Calculations on NaZr2VF11 [C2/m] (metal: Na) with r²SCAN yield a cathodic limit vs. Na of 1.76 V, a Na capacity of the first reduction step of 77 mAh/g, an oxidation potential vs. Na metal of 2.47 V and a gravimetric capacity from sodium released in the initial oxidation step of 58 mAh/g.

With r2SCAN+U+rVV10, we obtain for CoF<sub>4</sub>N<sub>2</sub>O<sub>2</sub> [P-1, #2] a volume per atom of 12.0 Å3/atom.

With r2SCAN+rVV10, we obtain for TaCBr [P3m1] an enthalpy of formation of -0.17 eV atom⁻¹.

Calculations on GeSiZr [Fdd2, #43] (spin-restricted) with r²SCAN yield a volume per atom of 17.3 Å3/atom.

With HSE06, we obtain for Li<sub>2</sub>O<sub>2</sub>Zn [Pna2<sub>1</sub>, #33] a calculated smallest valence-to-conduction band separation at the same k-point of 3.92 eV.

With HSE06, we obtain for CsYS2 [R-3m] a calculated VBM–CBM gap of 3.07 eV.

Calculations on BiI<sub>2</sub>O<sub>2</sub>Y [P4mm, #99] with r²SCAN yield a r2SCAN electronic dielectric constant of 5.69.

In the lab, LaZn2 (Imma) shows a formation enthalpy of -101.1 kJ/mol (powder, 298 K, solution calorimetry in liquid tin). Calculations on LaZn<sub>2</sub> [P6/mmm, #191] with PBE yield an enthalpy of formation of -0.35 eV atom⁻¹.